Computed values

## Fe2AlB2 MAB phase
TPSS results
mean density of states in a window of roughly ±0.4 eV centred on EF: 0.351 states/eV per atom
spin polarization near EF: -3.33 %
highest spin moment of any atom: 1.406 μ_B
observed: ordered moment 1.22 μB (for Fe, 5 K, SQUID saturation magnetization per Fe atom)

## trigonal HfSnSSe3 (P3m1), 1 GPa
HSE06+D3 results
lattice constant a: 3.715 Å
c-axis length: 12.14 Å
D_calc: 6.481 g/cm3
avg. NN distance rNN: 2.629 Å
distance from tin to the closest atom in its first coordination shell: 2.578 Å
largest Sn–ligand distance in the first coordination shell: 2.665 Å